DFT results

BiNbO4 in P2/c, No. 13
functional: r²SCAN
lattice constant a: 5.261 Å
lattice constant b: 5.635 Å
lattice constant c: 5.384 Å
density: 7.656 g/cm³
mean distance to the nearest neighbour: 1.996 Å
β of the conventional cell: 96.07 °
experiment: BiNbO4 (phase not stated): density = 7.297 g/cm³ (from XRD lattice parameters)

Ge7Si6C3 in R3m, No. 160, at 12 GPa
functional: r²SCAN
lattice constant a: 3.501 Å
lattice constant c: 71.32 Å
density: 4.692 g/cm³
mean distance to the nearest neighbour: 2.117 Å
shortest distance from C to its first shell of neighbours: 1.943 Å
longest distance from C to its first shell of neighbours: 2.098 Å

BaGe2As2 in P42mc, No. 105
functional: HSE06
lattice constant a: 7.839 Å
lattice constant c: 8.700 Å
density: 5.373 g/cm³
mean distance to the nearest neighbour: 2.628 Å
shortest distance from Ge to its first shell of neighbours: 2.423 Å
longest distance from Ge to its first shell of neighbours: 2.591 Å
experiment: a = 7.786, c = 8.664 Å, density = 5.37 g/cm³ (single crystal, measured density)

NbW5Mo in Fmm2, No. 42, +1% biaxial strain in the (010) plane
functional: r²SCAN
lattice constant a: 3.210 Å
lattice constant b: 4.461 Å
lattice constant c: 31.88 Å
density: 16.12 g/cm³
mean distance to the nearest neighbour: 2.748 Å
shortest distance from W to its first shell of neighbours: 2.748 Å